Simulation summary

r2SCAN+U+rVV10 gives trigonal sodium sulfite [P-3, #147] a volume of 12.7 Å^3/atom. Measurements on Na2SO3 (P-3) find a volume of 13.10 Å³/atom (diffraction).

DFT-r2SCAN predicts that a (10-12)-oriented surface of hexagonal Ta2Ni3Ga [P63/mmc, #194] has a vacuum work function of 4.07 eV.